First-principles data

At the EAM (force field) level, NiPd (P3̄m1) shows a Voigt–Reuss–Hill shear modulus of 52.07 GPa, a polycrystalline Young's modulus (Hill) of 140.7 GPa, an elastic constant C11 of 241.7 GPa, an elastic constant C12 of 122.1 GPa, an elastic constant C13 of 107.4 GPa and an elastic constant C33 of 258.0 GPa.

At the PET-MAD-S 1.6 (machine-learned potential) level, InGaNAs (P3m1) shows a Voigt–Reuss–Hill shear modulus of 45.11 GPa, a polycrystalline Young's modulus (Hill) of 116.0 GPa, an elastic constant C11 of 157.7 GPa, an elastic constant C12 of 58.36 GPa, an elastic constant C13 of 48.49 GPa and an elastic constant C33 of 185.7 GPa.

At the Stillinger-Weber (force field) level, Zn6Se2STe3 (P31m) shows a Voigt–Reuss–Hill shear modulus of 33.94 GPa, a polycrystalline Young's modulus (Hill) of 89.68 GPa, a max. Γ phonon freq. (computed cell) of 407.0 cm⁻¹ and an energy of mixing ΔE_mix (reference states: Zn₂SeTe and Zn₂STe, both in space group P3m1) of -1.321 meV/atom.

According to MACE-MPA-0 (machine-learned potential), ScVAlAs (Pmn2₁) has a Voigt–Reuss–Hill shear modulus of 44.78 GPa and a polycrystalline Young's modulus (Hill) of 117.5 GPa.

According to PET-MAD-S 1.6 (machine-learned potential), Ca₄Si₆BC (R3) has a Voigt–Reuss–Hill shear modulus of 35.82 GPa, a polycrystalline Young's modulus (Hill) of 93.11 GPa, a max. Γ phonon freq. (computed cell) of 607.8 cm⁻¹ and an energy of mixing ΔE_mix (reference states: Ca₂Si₃C and Ca₂Si₃B, both in space group R32) of -9.984 meV/atom.

According to SevenNet-l3i5 (machine-learned potential), CaMnFeAs₂ (I4̄m2) (remark: doubtful: it relaxed to a cell whose proportions differ from the given one's by over 8%) has a Voigt–Reuss–Hill shear modulus of 26.50 GPa, a polycrystalline Young's modulus (Hill) of 71.08 GPa, an elastic constant C11 of 151.4 GPa, an elastic constant C12 of 59.57 GPa, an elastic constant C13 of 58.03 GPa and an elastic constant C33 of 71.76 GPa.

According to PET-OMat-S+D3(BJ) (machine-learned potential), AlB₂P₂As (Imm2) has a Voigt–Reuss–Hill shear modulus of 79.41 GPa and a polycrystalline Young's modulus (Hill) of 194.6 GPa.

According to DFT-PBE, NaLi2Cu3Cl6 (P31m) has a Voigt–Reuss–Hill shear modulus of 8.31 GPa, a polycrystalline Young's modulus (Hill) of 22.93 GPa, a max. Γ phonon freq. (computed cell) of 370.0 cm⁻¹ and an energy of mixing ΔE_mix (reference states: LiCuCl₂ and NaCuCl₂, both in space group P3m1) of -6.454 meV/atom.

At the GFN1-xTB (tight binding) level, InGaAl₂P₄ (R3m) shows a Voigt–Reuss–Hill shear modulus of 33.10 GPa, a polycrystalline Young's modulus (Hill) of 85.81 GPa, an elastic constant C11 of 118.3 GPa, an elastic constant C12 of 48.58 GPa, an elastic constant C13 of 41.00 GPa and an elastic constant C33 of 134.4 GPa.

According to SevenNet-l3i5 (machine-learned potential), Hf₃ZrN₄ (Pm3̄m) has a Voigt–Reuss–Hill shear modulus of 119.8 GPa, a polycrystalline Young's modulus (Hill) of 311.3 GPa, a max. Γ phonon freq. (computed cell) of 523.3 cm⁻¹, an energy of mixing ΔE_mix (reference states: ZrN and HfN, both in space group Fm3̄m) of 0.187 meV/atom, a VRH Poisson's ratio of 0.299 and a polycrystalline P-wave velocity of 5.902 km s⁻¹.

According to MACE-MPA-0 (machine-learned potential), Ge₃Si₃N₈ (C2) has a Voigt–Reuss–Hill shear modulus of 116.8 GPa, a polycrystalline Young's modulus (Hill) of 295.6 GPa, a VRH Poisson's ratio of 0.266 and an estimated Vickers hardness (empirical correlation) of 17.63 GPa.

At the r2SCAN+rVV10 level, Sc₂O₃ (R3̄c) shows a Voigt–Reuss–Hill shear modulus of 89.68 GPa, a polycrystalline Young's modulus (Hill) of 232.9 GPa, an elastic constant C11 of 338.4 GPa, an elastic constant C12 of 164.0 GPa, an elastic constant C13 of 122.2 GPa and an elastic constant C33 of 265.9 GPa. In the lab, Sc2O3 (Ia-3) shows a shear modulus of 90.52 GPa (sonic resonance). In the lab, Sc2O3 (cubic, Ia-3) shows a Young's modulus of 200 GPa.

According to MACE-MPA-0 (machine-learned potential), InAlB4N6 (Cm) has a Voigt–Reuss–Hill shear modulus of 133.4 GPa, a polycrystalline Young's modulus (Hill) of 338.8 GPa and a max. Γ phonon freq. (computed cell) of 1097 cm⁻¹.

At the PET-MAD-S 1.6+D3(BJ) (machine-learned potential) level, Na₃LiH₄ (Pm3̄m) shows a Voigt–Reuss–Hill shear modulus of 25.97 GPa, a polycrystalline Young's modulus (Hill) of 57.86 GPa, a max. Γ phonon freq. (computed cell) of 933.8 cm⁻¹, a VRH Poisson's ratio of 0.114, a polycrystalline P-wave velocity of 6.543 km s⁻¹ and a transverse sound velocity v_t of the polycrystalline aggregate of 4.318 km s⁻¹.

According to SevenNet-l3i5 (machine-learned potential), WMoN2 (P3m1) has a Voigt–Reuss–Hill shear modulus of 117.3 GPa, a polycrystalline Young's modulus (Hill) of 319.5 GPa, an elastic constant C11 of 529.8 GPa, an elastic constant C12 of 298.6 GPa, an elastic constant C13 of 273.7 GPa and an elastic constant C33 of 742.2 GPa.

According to PET-MAD-S 1.6 (machine-learned potential), Cs₂MgZnF₆ (Fm3̄m) has a Voigt–Reuss–Hill shear modulus of 35.67 GPa, a polycrystalline Young's modulus (Hill) of 92.22 GPa, a max. Γ phonon freq. (computed cell) of 408.2 cm⁻¹, an energy of mixing ΔE_mix (reference states: CsMgF₃ and CsZnF₃, both in space group Pm3̄m) of 1.030 meV/atom, a VRH Poisson's ratio of 0.293 and a polycrystalline P-wave velocity of 4.814 km s⁻¹.

According to rigid-ion Morse (force field), SnSi3O8 (P2) (remark: doubtful: it relaxed to a cell whose proportions differ from the given one's by over 8%) has a Voigt–Reuss–Hill shear modulus of 58.19 GPa, a polycrystalline Young's modulus (Hill) of 155.4 GPa, a max. Γ phonon freq. (computed cell) of 985.4 cm⁻¹, a VRH Poisson's ratio of 0.336, a polycrystalline P-wave velocity of 7.006 km s⁻¹ and a transverse sound velocity v_t of the polycrystalline aggregate of 3.484 km s⁻¹.

At the MEAM (force field) level, CoCu (C2/m) shows a Voigt–Reuss–Hill shear modulus of 70.39 GPa and a polycrystalline Young's modulus (Hill) of 185.8 GPa.

At the MACE-MPA-0 (machine-learned potential) level, TaW3Ge4Si4 (Cm) shows a Voigt–Reuss–Hill shear modulus of 143.8 GPa, a polycrystalline Young's modulus (Hill) of 352.0 GPa, a max. Γ phonon freq. (computed cell) of 345.0 cm⁻¹, an energy of mixing ΔE_mix (reference states: WGeSi and TaGeSi, both in space group Cm) of 1.901 meV/atom, a VRH Poisson's ratio of 0.224 and a polycrystalline P-wave velocity of 6.131 km s⁻¹.

At the MACE-MPA-0 (machine-learned potential) level, MgCdZn2O4 (P3m1) shows a Voigt–Reuss–Hill shear modulus of 32.41 GPa, a polycrystalline Young's modulus (Hill) of 88.55 GPa, an elastic constant C11 of 152.6 GPa, an elastic constant C12 of 85.05 GPa, an elastic constant C13 of 84.13 GPa and an elastic constant C33 of 182.0 GPa.

At the DFT-PBE level, InGa₂AlSbAs₃ (Cm) shows a Voigt–Reuss–Hill shear modulus of 32.42 GPa, a polycrystalline Young's modulus (Hill) of 80.72 GPa, a max. Γ phonon freq. (computed cell) of 332.2 cm⁻¹, an energy of mixing ΔE_mix (reference states: InGa₂AlSb₄ and InGa₂AlAs₄, both in space group Cm) of 5.735 meV/atom, a VRH Poisson's ratio of 0.245 and an estimated Vickers hardness (empirical correlation) of 4.895 GPa.

At the PET-OMat-S (machine-learned potential) level, CrPtTe4 (P-3m1) shows a Voigt–Reuss–Hill shear modulus of 17.82 GPa, a polycrystalline Young's modulus (Hill) of 46.55 GPa, an elastic constant C11 of 95.15 GPa, an elastic constant C12 of 38.83 GPa, an elastic constant C13 of 28.39 GPa and an elastic constant C33 of 34.68 GPa.

At the DFT-PBEsol level, SnGeSeTe (R3m) shows a Voigt–Reuss–Hill shear modulus of 30.20 GPa, a polycrystalline Young's modulus (Hill) of 74.04 GPa, an elastic constant C11 of 97.21 GPa, an elastic constant C12 of 22.24 GPa and an elastic constant C13 of 29.95 GPa.

According to PET-OMAD-S (machine-learned potential), Sc3In2GaN6 (P3m1) has a Voigt–Reuss–Hill shear modulus of 44.82 GPa, a polycrystalline Young's modulus (Hill) of 121.5 GPa, an elastic constant C11 of 221.1 GPa, an elastic constant C12 of 121.9 GPa, an elastic constant C13 of 119.3 GPa and an elastic constant C33 of 140.2 GPa.